At the mBJ level, Li2SnWO6 [R3] shows a calculated widest band gap in the vicinity of the Fermi level of 3.960 eV and a calculated HOMO-LUMO energy gap ΔEHL of 3.960 eV. According to SevenNet-l3i5 (machine-learned potential), a (100) slab of tetragonal FeTiSb4 [I422, #97] (6.6-Å-thick slab) has a surface energy per unit area of 0.1 J/m². According to DFT-LDA, a (10-10)-oriented film of PtTe (about 7 Å thick, with selenium in place of the outermost tellurium) has a calculated VBM–CBM gap of 0.0 eV. According to DFT-LDA, a neutral Cu interstitial in WMo3SSe7 [P3m1] (36-atom cell, from the pure elements) (remark: doubtful: it includes the strain energy of another functional's geometry) has an energy of formation of 1.3 eV. According to RPBE, Cl incorporated on the O sublattice (site 3 of 6) in monoclinic Ti2ZrPb3O9 [Cm, #8] (site fraction 1/18) (remark: doubtful: the moment doesn't fit the electron count, so bands are partly filled on this k-mesh) has a total spin moment per cell of 0.563 μ_B and a max. atomic spin moment ms of 0.287 μ_B. At the r2SCAN meta-GGA level, a neutral Cd vacancy in cubic CdO [Fm-3m, #225] (supercell size: 32 atoms, chemical potential limit: O-rich) shows an energy of formation of 2.1 eV. At the DFT (PBEsol) level, a nanosheet of ordered FeS0.5Te0.5 (remark: doubtful) shows a N(E) within ~0.4 eV of EF of 0.723 states/eV per atom. According to r2SCAN meta-GGA, the (100) surface of AgPt3Au2 [C2] (7.0 Å film) has a surface energy per unit area of 1.2 J/m². At the r2SCAN meta-GGA level, Zn substituting for Cu (site 2 of 2) in Cu4In3AlO8 [P2/m] (12.5% Zn) shows a cell length a of 5.586 Å, a unit cell dimension b of 3.190 Å, a unit-cell edge length c of 11.73 Å, an average distance from the impurity site to the 2 nearest atoms of 1.894 Å and a change in cell volume per atom of 1.138 %. Experimentally, Ni3Co (alloy, Fm-3m) has an ordered moment of 1.9 μB (for Co, neutron diffuse scattering). According to DFT-LDA, hexagonal Ni3Co [P63/mmc, #194] has a N(E) within ~0.2 eV of EF of 1.553 states/eV per atom, a spin polarization near EF of -77.78 % and a max. atomic spin moment ms of 1.626 μ_B. At the SevenNet-0 (machine-learned potential) level, a neutral native Si interstitial in tetragonal HfGeSi4N8 [I-4, #82] (28-site supercell, all Δμ = 0 relative to the elemental phases) shows an energy of formation of 3.4 eV. According to DFT-LDA, a neutral N vacancy (site 3 of 3) in rhombohedral AlGa5N5P [R3, #146] (24-site supercell, all Δμ = 0 relative to the elemental phases) (remark: doubtful: it includes the strain energy of another functional's geometry) has an energy of formation of 4.1 eV. At the PET-OMAD-S (machine-learned potential) level, a neutral C vacancy (site 1 of 6) in monoclinic PbSi5C6 [Pm, #6] (24-site supercell, all Δμ = 0 relative to the elemental phases) shows an energy of formation of 1.2 eV. At the DFT (PBE) level, a (101) slab of tetragonal Ni2BaAs2 (3.8-Å-thick slab) (remark: doubtful: it includes the strain energy of another functional's geometry) shows a surface energy per unit area of 0.6 J/m². According to r2SCAN meta-GGA, a (0001) slab of hexagonal-diamond Ge [P63/mmc, #194] (9.9 Å film with H-terminated surfaces) has a valence band maximum below the vacuum level of 4.4 eV. According to DFT (PBE), monoclinic AuPdPtNi [Cm, #8] has a mean interatomic distance between platinum and its 12 nearest neighbouring atoms of 2.790 Å and a mean interatomic distance between nickel and its 12 nearest neighbouring atoms of 2.767 Å.